Simulation summary

We ran PBE on monoclinic TaMo₅N₆ (No. 12) (uniaxially strained by +2.4% along [010]) and found that its DOS near EF (about ±0.4 eV) is 0.434 states/eV per atom.
We ran PBE+U on monoclinic ordered Rb₀.₅Na₃.₅MnO₃ (No. 12) and found that its lattice parameter along the a axis is 11.42 Å, its unit-cell parameter b is 4.311 Å, its length of lattice vector c is 11.21 Å and its lattice angle β of the conventional cell is 91.80 degrees.
When rhombohedral PbTiBr₆ (No. 146) is calculated with LDA (remark: doubtful: it includes the strain energy of another functional's geometry), the E_form is -1.36 eV per atom.
When orthorhombic Sr₂ZrPbO₆ (No. 25) is calculated with PBEsol, the calculated bandgap energy is 0.98 eV.
When CdSnO2 (P4/nmm) (on the lattice of MgSnO2) is calculated with PBE+D3(BJ), the nearest-neighbor distance averaged over all atoms is 2.204 Å and the average distance from the Cd site to its 4 nearest neighbors is 2.194 Å.
When orthorhombic Ba₂CaMn₃O₆ (No. 69) is calculated with PBE+U, the E_form is -2.35 eV per atom.
When rutile titanium dioxide (No. 136) is calculated with r²SCAN, the calculated bandgap energy is 2.23 eV. In experiments on it, the band gap is 3.0 eV (rutile, bulk).
When ScLuO3 (P-3m1) is calculated with optB88-vdW, the conduction-band effective mass is 1.19 m₀.
When trigonal ordered MoS₀.₂₅Se₁.₇₅ (No. 156) (under biaxial strain of +2% in the (0001) plane, other dimensions fixed) is calculated with rev-vdW-DF2, the orientationally averaged effective hole mass (harmonic average) is 1.043 m₀, the E_strained − E_unstrained is 10.39 meV atom⁻¹ and the average in-plane stress (tensile positive) is 4.149 GPa.
We ran PBEsol on HfZr3AlN3 (P-6m2) and found that its DOS near EF (about ±0.4 eV) is 0.250 states/eV per atom.
We ran LDA on orthorhombic FeCoB (No. 46) (under biaxial strain of +1.5% in the (001) plane, other dimensions fixed) and found that its nearest-neighbor distance averaged over all atoms is 2.103 Å, its minimum distance from Co to its nearest neighbors is 2.102 Å and its longest center-to-vertex distance in the Co coordination polyhedron is 2.656 Å.
We ran GW (G₀W₀@PBE) on cubic MgTe (magnesium telluride) (No. 225) (at p = 3 GPa) and found that its calculated bandgap energy is 1.28 eV. As measured, MgTe (phase not stated) at ambient pressure has a band gap of 3.6 eV.
When rutile NbO2 (P42/mnm) is calculated with PBEsol, the volume is 11.6 Å3/atom. As measured, NbO2 (I41/a) has a volume of 11.59 Å³/atom (diffraction).
When orthorhombic GeF₂ (germanium difluoride) (No. 62) is calculated with PBEsol (remark: doubtful), the volume is 15.3 Å3/atom. When GeF2 (P212121) is measured, the volume is 16.73 Å³/atom (diffraction).
When monoclinic Sr₃Pt₂S₇ (No. 12) (at p = 1 GPa) is calculated with PET-OMat-S (machine-learned potential), the volume is 22.1 Å3/atom.
When trigonal CoPO₄ (cobalt(III) phosphate) (No. 152) is calculated with r²SCAN, the maximum spin magnetic moment on a single atom is 2.869 Bohr magnetons. Measurements on CoPO4 (Pnma) find an ordered moment of 3.1 μB (for Co, neutron powder diffraction).